DFT results

## B7P2Bi3Sb2 [R3m, No. 160]
PET-MAD-S 1.6 (machine-learned potential) results
remark: without LO-TO splitting
highest zone-center phonon frequency: 746 cm⁻¹

## Sr2PtP [Amm2, No. 38]
DFT-PBEsol results
remark: without LO-TO splitting
highest zone-center phonon frequency: 300 cm⁻¹

## Hg2Zn4S3Se3 [P3m1, No. 156], -1% axial strain in the [0001] direction
DFT-r2SCAN results
remark: without LO-TO splitting
highest zone-center phonon frequency: 335 cm⁻¹

## NaCu2PSe4 [I-42m, No. 121]
PET-MAD-S 1.6+D3(BJ) (machine-learned potential) results
remark: without LO-TO splitting
highest zone-center phonon frequency: 391 cm⁻¹

## LaAuGa6 [P4/mmm, No. 123]
DFT-PBEsol results
remark: without LO-TO splitting
highest zone-center phonon frequency: 256 cm⁻¹

## BaPdInGa [R3m, No. 160]
DFT-r2SCAN results
remark: without LO-TO splitting
highest zone-center phonon frequency: 168 cm⁻¹

## Sr4SnTe5 [I4/mmm, No. 139]
DFT-r2SCAN results
remark: without LO-TO splitting
highest zone-center phonon frequency: 141 cm⁻¹

## Ba2SrMg2Sb4 [C2/m], on the lattice of Ba2SrMg2As4
PET-OMAD-S (machine-learned potential) results
remark: without LO-TO splitting
highest zone-center phonon frequency: 295 cm⁻¹

## ScAlN2 [P-4m2, No. 115], at a pressure of 2 GPa
DFT-PBEsol results
remark: without LO-TO splitting
highest zone-center phonon frequency: 663 cm⁻¹

## BaPdPbSi2 [I4mm, No. 107]
SevenNet-l3i5 (machine-learned potential) results
remark: without LO-TO splitting
highest zone-center phonon frequency: 280 cm⁻¹

## K2TiH6 [P-62m, No. 189]
WC results
remark: without LO-TO splitting
highest zone-center phonon frequency: 1447 cm⁻¹

## BaV2As2O11 [R-3m, No. 166]
DFT-r2SCAN results
remark: without LO-TO splitting
highest zone-center phonon frequency: 989 cm⁻¹

## Bi2Te2Se [Immm]
DFT-r2SCAN results
remark: without LO-TO splitting
highest zone-center phonon frequency: 134 cm⁻¹
lab value: Bi2Te2Se (ordered tetradymite, quintuple layers Te-Bi-Se-Bi-Te, R-3m): highest zone-centre phonon 154.6 cm⁻¹ (single crystal, 10 K, Raman scattering)

## ScMo5 [C2/m, No. 12], +0.75% biaxial strain parallel to (001)
DFT-r2SCAN results
remark: without LO-TO splitting
highest zone-center phonon frequency: 289 cm⁻¹

## Sc6O [P-31m, No. 162], at a pressure of 1 GPa
DFT-PBEsol results
remark: without LO-TO splitting
highest zone-center phonon frequency: 385 cm⁻¹

## Sn2Zn2S3Se [P3m1, No. 156]
DFT-PBEsol results
remark: without LO-TO splitting
highest zone-center phonon frequency: 310 cm⁻¹